First-principles data

HSE06 gives As substituting for Ge (site 8 of 8) in SnSiGe2 (space group P1) (1 in 16) a theoretical maximum bandgap in the neighbourhood of the Fermi energy of 0.320 eV and a theoretical HOMO-LUMO gap of 0.000 eV.
optB88-vdW gives the neutral As_Al defect (site 5 of 5) in InAl5As5Sb (space group Pm, #6) (24-atom supercell) a theoretical maximum bandgap in the neighbourhood of the Fermi energy of 0.427 eV and a theoretical HOMO-LUMO gap of 0.427 eV.
HSE06 predicts that AgAlS2 (space group Pna21) has a theoretical maximum bandgap in the neighbourhood of the Fermi energy of 3.315 eV and a theoretical HOMO-LUMO gap of 3.315 eV. Experiment gives AgAlS2 (chalcopyrite, I-42d) a band gap of 3.13 eV.
DD-r2SCANH predicts that the neutral O_i defect in MgCd2Zn5O8 (space group Pm, #6) (32-atom supercell) has a theoretical maximum bandgap in the neighbourhood of the Fermi energy of 2.736 eV and a theoretical HOMO-LUMO gap of 2.736 eV.
HSE06 gives the Ba_Sr defect in SrPb3Te4 (space group Cmmm, #65) (1 of 4 replaced) a theoretical maximum bandgap in the neighbourhood of the Fermi energy of 1.472 eV and a theoretical HOMO-LUMO gap of 1.472 eV.
HSE06 predicts that the Bi_Zn defect (site 1 of 2) in Zn3Ta2O8 (space group C2/c, #15) (1 of 6 replaced) has a theoretical maximum bandgap in the neighbourhood of the Fermi energy of 3.122 eV, a theoretical HOMO-LUMO gap of 1.115 eV, a total spin magnetic moment of the cell of 1 μB and a maximum atom-resolved spin moment of 0.179 μB. In the lab, undoped Zn3Ta2O8 (C2/c) shows a band gap of 4.5 eV (powder, UV-Vis diffuse reflectance).
HSE12 gives W4STe7 (space group Pm) a theoretical maximum bandgap in the neighbourhood of the Fermi energy of 1.168 eV and a theoretical HOMO-LUMO gap of 1.168 eV.
DD-RSH-CAM predicts that the neutral O_i defect in BiGaO3 (space group P-1, #2) (30-atom supercell) has a theoretical maximum bandgap in the neighbourhood of the Fermi energy of 3.917 eV and a theoretical HOMO-LUMO gap of 3.917 eV.